Calculated properties

With r2SCAN, we obtain for SnMnCe [C2/m, no. 12] a largest atomic moment of 0.64 μB, a magnetisation of 0.00 T, a size of the spin polarisation at Fermi level of 0.00 % and a lead of parallel spins over the best other order of -5 meV per magnetic atom.

With r2SCAN, we obtain for Ag2Pu [Immm, no. 71] a largest atomic moment of 5.28 μB, a magnetisation of 0.00 T, a size of the spin polarisation at Fermi level of 0.00 % and a lead of parallel spins over the best other order of -11 meV per magnetic atom.

With r2SCAN, we obtain for K3Cr(O2)4 [I-42m] (remark: the magnetic order is undecided) a largest atomic moment of 1.05 μB, a magnetisation of 0.07 T and a lead of parallel spins over the best other order of 0.0 meV per magnetic atom.

With r2SCAN, we obtain for GaCo3Mn2 [Cmmm, no. 65] a largest atomic moment of 3.30 μB, a magnetisation of 0.00 T, a size of the spin polarisation at Fermi level of 0.00 % and a lead of parallel spins over the best other order of -9 meV per magnetic atom.

Calculations on RhU2Si3 [P6/mmm, no. 191] with r2SCAN yield a largest atomic moment of 2.33 μB, a magnetisation of 0.00 T, a size of the spin polarisation at Fermi level of 0.00 % and a lead of parallel spins over the best other order of -64 meV per magnetic atom.

With r²SCAN+rVV10, we obtain for OsPb15Te24 [P1, no. 1] a largest atomic moment of 0.75 μB and a magnetisation of 0.02 T.

With r²SCAN+U, we obtain for FeCaSiO4 [Pnma, no. 62] (remark: the magnetic order is undecided) a largest atomic moment of 3.52 μB, a magnetisation of 0.53 T and a lead of parallel spins over the best other order of -1 meV per magnetic atom.

Calculations on TiCuAl [Amm2] with r2SCAN yield a largest atomic moment of 1.06 μB, a magnetisation of 0.35 T, a size of the spin polarisation at Fermi level of 16 % and a lead of parallel spins over the best other order of 20 meV per magnetic atom.

With r2SCAN, we obtain for orthorhombic NiGdO3 (remark: the magnetic order is undecided) a largest atomic moment of 6.86 μB, a magnetisation of 1.74 T, a size of the spin polarisation at Fermi level of 100 % and a lead of parallel spins over the best other order of 0.0 meV per magnetic atom. As measured, NiGdO3 (Pnma) has a saturation moment per atom of 1.5 μB (powder, in a saturating field, 2 K, magnetization to 14 T).

Calculations on Sc2MnO4 [Imma, no. 74] with r2SCAN yield a largest atomic moment of 4.17 μB, a magnetisation of 0.00 T and a lead of parallel spins over the best other order of -23 meV per magnetic atom.

With r2SCAN, we obtain for Rb8Li8Mg7VO16 [P1] a largest atomic moment of 1.66 μB, a magnetisation of 0.00 T and a lead of parallel spins over the best other order of -3 meV per magnetic atom.

Calculations on MnLiI4 [P2/m, no. 10] with r²SCAN+rVV10 yield a largest atomic moment of 4.09 μB, a magnetisation of 0.24 T, a size of the spin polarisation at Fermi level of 99 % and a lead of parallel spins over the best other order of 22 meV per magnetic atom.

Calculations on MnGeBr4 [C2/m, no. 12] with r²SCAN+rVV10 (remark: the magnetic order is undecided) yield a largest atomic moment of 4.51 μB, a magnetisation of 0.35 T and a lead of parallel spins over the best other order of -2 meV per magnetic atom.

Calculations on RuRhO4 [Cmmm, no. 65] with r2SCAN yield a largest atomic moment of 0.38 μB, a magnetisation of 0.00 T, a size of the spin polarisation at Fermi level of 0.00 % and a lead of parallel spins over the best other order of -13 meV per magnetic atom.

Calculations on Ta8OsGa7F48 [P1, no. 1] with r2SCAN (remark: the magnetic order is undecided) yield a largest atomic moment of 1.86 μB, a magnetisation of 0.03 T and a lead of parallel spins over the best other order of 0.0 meV per magnetic atom.

With r²SCANh, we obtain for Cr7(PO4)6 [P-1] a largest atomic moment of 3.13 μB, a magnetisation of 0.00 T and a lead of parallel spins over the best other order of -21 meV per magnetic atom.

Calculations on MnSrGe2O6 [C2/c, no. 15] with r²SCAN+U+rVV10 yield a largest atomic moment of 4.23 μB, a magnetisation of 0.00 T and a lead of parallel spins over the best other order of -5 meV per magnetic atom.

With r2SCAN, we obtain for AlCo2Gd2 [Immm, no. 71] a largest atomic moment of 7.27 μB, a magnetisation of 1.58 T and a size of the spin polarisation at Fermi level of 31 %.

Calculations on LuMgCrS4 [Imma] with r2SCAN yield a largest atomic moment of 2.80 μB, a magnetisation of 0.00 T and a lead of parallel spins over the best other order of -6 meV per magnetic atom.

Calculations on Fe2GaAl [Pmmm] with r2SCAN yield a largest atomic moment of 2.57 μB, a magnetisation of 0.00 T, a size of the spin polarisation at Fermi level of 0.00 % and a lead of parallel spins over the best other order of -31 meV per magnetic atom.

Calculations on CrPSe4 [C2/m, no. 12] with r²SCAN+rVV10 yield a largest atomic moment of 2.87 μB, a magnetisation of 0.00 T and a lead of parallel spins over the best other order of -2 meV per magnetic atom.

With r²SCAN+rVV10, we obtain for MnRh2Te4 [C2/m] a largest atomic moment of 3.87 μB, a magnetisation of 0.00 T, a size of the spin polarisation at Fermi level of 0.00 % and a lead of parallel spins over the best other order of -4 meV per magnetic atom.

Calculations on MnBaF5 [P2_12_12_1, no. 19] with r²SCAN+rVV10 (remark: the magnetic order is undecided) yield a largest atomic moment of 3.22 μB, a magnetisation of 0.48 T and a lead of parallel spins over the best other order of 0.0 meV per magnetic atom.

With r2SCAN, we obtain for UAgF6 [P4_2/mcm, no. 132] (remark: the magnetic order is undecided) a largest atomic moment of 0.89 μB, a magnetisation of 0.00 T and a lead of parallel spins over the best other order of 0.0 meV per magnetic atom.

Calculations on BaMnO4 [Pnma] with r2SCAN (remark: the magnetic order is undecided) yield a largest atomic moment of 0.80 μB and a lead of parallel spins over the best other order of 1 meV per magnetic atom.

With PBEsol, we obtain for V8ZrIn7O32 [C2/m, no. 12] a largest atomic moment of 0.14 μB, a magnetisation of 0.02 T, a size of the spin polarisation at Fermi level of 54 % and a lead of parallel spins over the best other order of 7 meV per magnetic atom.

Calculations on MnLaCsSe3 [Cmcm, no. 63] with r2SCAN yield a largest atomic moment of 4.19 μB, a magnetisation of 0.00 T and a lead of parallel spins over the best other order of -39 meV per magnetic atom.

Calculations on MnGa2I8 [C2/m] with r²SCAN+U+rVV10 yield a largest atomic moment of 4.62 μB, a magnetisation of 0.00 T and a lead of parallel spins over the best other order of -1 meV per magnetic atom.

Calculations on Ce2NBr [R-3m] with r2SCAN yield a largest atomic moment of 0.91 μB, a magnetisation of 0.00 T, a size of the spin polarisation at Fermi level of 0.00 % and a lead of parallel spins over the best other order of -11 meV per magnetic atom.

Calculations on Gd7YGa8O24 [Cm] with r2SCAN (remark: the magnetic order is undecided) yield a largest atomic moment of 6.86 μB, a magnetisation of 0.18 T and a lead of parallel spins over the best other order of -2 meV per magnetic atom.

Calculations on AgCuBa6 [P-31c, no. 163] with r2SCAN yield a largest atomic moment of 0.02 μB, a magnetisation of 0.00 T and a size of the spin polarisation at Fermi level of 0.00 %.

Calculations on Fe4Pt5Zn [C2/m] with r2SCAN yield a largest atomic moment of 3.39 μB, a magnetisation of 1.21 T, a size of the spin polarisation at Fermi level of 58 % and a lead of parallel spins over the best other order of 11 meV per magnetic atom.